{"formula": "monoclinic V5S8", "sg": "C2/m", "xc": "r2SCAN", "bulk modulus [GPa]": 71}
{"formula": "monoclinic Cd2Ni2SnSbO8", "sg": "P2/m", "xc": "r2SCAN", "formation energy [eV/atom]": -1.4}
{"formula": "trigonal GdYCu2O4", "sg": "P-3m1", "case": "temperature: 300", "xc": "Boltzmann equation in r2SCAN", "mean width of the phonons, as a share of their frequency, at 300 K by the Boltzmann equation in r2SCAN [%]": 2.18, "share of the lattice thermal conductivity that is tunnelling between modes at 300 K by the Boltzmann equation in r2SCAN [%]": 1.13}
{"formula": "Ca2Ti3O8", "sg": "C2/m", "xc": "Boltzmann equation in r2SCAN", "share of the lattice thermal conductivity that is tunnelling between modes at 300 K by the Boltzmann equation in r2SCAN [%]": 25.05, "ratio of the best direction's lattice thermal conductivity to the worst's at 300 K by the Boltzmann equation in r2SCAN": 1.31, "lattice thermal conductivity in its worst direction at 300 K by the Boltzmann equation in r2SCAN [W/(m K)]": 2.79, "mean width of the phonons, as a share of their frequency, at 300 K by the Boltzmann equation in r2SCAN [%]": 7.22, "mean lattice thermal conductivity in r2SCAN at 300 K [W/(m K)]": 3.2}
{"formula": "tetragonal HgInAlTe4", "sg": "I-4", "case": "temperature: 600, bands: hse06, carriers: holes, doping: 19", "xc": "r2SCAN's bands fitted to HSE06's (with spin-orbit coupling)", "band gap of the bands used, in HSE06 with spin-orbit coupling [eV]": 1.24}
{"formula": "cubic ScIr2Al", "sg": "Fm-3m", "xc": "PBEsol", "shear modulus [GPa]": 116, "Young's modulus [GPa]": 294}
{"formula": "cubic BN", "sg": "F-43m", "case": "temperature: 300, grain: 20", "xc": "r2SCAN", "lattice thermal conductivity in its best direction at 300 K by the Boltzmann equation in r2SCAN [W/(m K)]": 849.69, "mean lattice thermal conductivity with one isotope of each element at 300 K by the Boltzmann equation in r2SCAN [W/(m K)]": 1880.04, "share of the heat-carrying phonons' scattering that is by four-phonon collisions at 300 K by the Boltzmann equation in r2SCAN [%]": 1.0, "free path beyond which half of the heat is carried at 300 K by the Boltzmann equation in r2SCAN [nm]": 316.5, "lattice thermal conductivity along a at 300 K by the Boltzmann equation in r2SCAN [W/(m K)]": 849.69, "lattice thermal conductivity along b at 300 K by the Boltzmann equation in r2SCAN [W/(m K)]": 849.69, "experiment": "thermal conductivity = 7.4 W/(cm K) (zincblende)"}
{"formula": "rhombohedral Ca4LaBiTa2O12", "sg": "R3", "xc": "r2SCAN", "net magnetic moment [μB/atom]": 0.0}
{"formula": "Mg2PdAg", "sg": "Fm-3m", "xc": "r2SCAN", "ratio of the second-greatest to the greatest of the three principal plasma energies": 1, "share of sunlight that a flat surface absorbs [%]": 17, "transmittance of daylight through a film 10 nm thick [%]": 54, "plasmonic quality −ε1/ε2 at 633 nm": 4.31, "reflectance at 633 nm [%]": 89, "contrast of the reflectance between polarisations at 633 nm [points]": 0}
{"formula": "tetragonal Ni5Ag7Zn2Al2Ge2", "sg": "P4/mmm", "case": "spin-orbit: if heavy", "xc": "r2SCAN", "phonon-limited resistivity at 300 K along the best direction [μΩ cm]": 10.67, "ratio of the highest to the lowest resistivity by direction": 1.36, "phonon-limited resistivity at 77 K by Ziman's formula in r2SCAN, with any correction for spin-orbit coupling [μΩ cm]": 2.21, "rise of the phonon-limited resistivity with temperature at 300 K in r2SCAN, with any correction for spin-orbit coupling [% per K]": 0.352, "Drude lifetime of the electrons at 300 K in r2SCAN, with any correction for spin-orbit coupling [fs]": 12.5, "plasma energy in r2SCAN, with any correction for spin-orbit coupling [eV]": 5.78}
{"formula": "trigonal TiTa14V3C9", "sg": "P3", "xc": "r2SCAN", "density [g/cm³]": 13.13, "cohesive energy [eV/atom]": 8.01, "states at Fermi level [per eV per atom]": 0.20}
{"formula": "monoclinic Ag3VO4", "xc": "r2SCAN+U", "density [g/cm³]": 6.29, "energy above competing phases [meV/atom]": -47}
{"formula": "Hf2Zr3Ga3", "sg": "P63/mcm", "xc": "PBEsol", "shear modulus [GPa]": 62, "Young's modulus [GPa]": 159}
{"formula": "Sc4Te3I2", "sg": "P-3m1", "xc": "r2SCAN, from the Fermi surface", "mean plasma frequency in r2SCAN [eV]": 3.19}
{"formula": "PdAu3Be4", "sg": "R3", "xc": "r2SCAN", "shear modulus [GPa]": 38, "Young's modulus [GPa]": 106}
{"formula": "tetragonal LaTiN2", "sg": "P4/nmm", "xc": "r2SCAN+rVV10, for the best-conducting or the mean polarisation", "remark": "above a zero of ε1 at 0.69 eV that is too damped to count", "energy of the lowest plasmon for the best-conducting or the mean polarisation [eV]": 2.20}
{"formula": "hexagonal ScTiNbB6", "sg": "P-6m2", "xc": "r2SCAN", "formation energy [eV/atom]": -1.0}
{"formula": "SeO2", "sg": "P212121", "xc": "HSE06", "calculated band gap [eV]": 4.8}
{"formula": "trigonal CaLuCuZn3As4", "sg": "P3m1", "xc": "r2SCAN", "net magnetic moment [μB/atom]": 0.0}
{"formula": "tetragonal Bi2O2ICl", "sg": "P4mm", "xc": "DD-r2SCANH with spin-orbit coupling", "calculated band gap [eV]": 2.3, "experiment": "Bi2O2ICl (alloy, P4/nmm): band gap = 1.86 eV (optical absorption edge)"}
{"formula": "rock-salt AlP(311) slab", "xc": "r2SCAN", "work function [eV]": 5.1}
{"formula": "triclinic KNi2CoO6", "sg": "P1", "xc": "r2SCAN+U", "density [g/cm³]": 4.24, "energy above competing phases [meV/atom]": 111}
{"formula": "Zr3C2O2", "sg": "R-3m", "xc": "r2SCAN", "bulk modulus [GPa]": 224}
{"formula": "orthorhombic Ni3P", "sg": "Pnma", "xc": "r2SCAN", "net magnetic moment [μB/atom]": 0.0}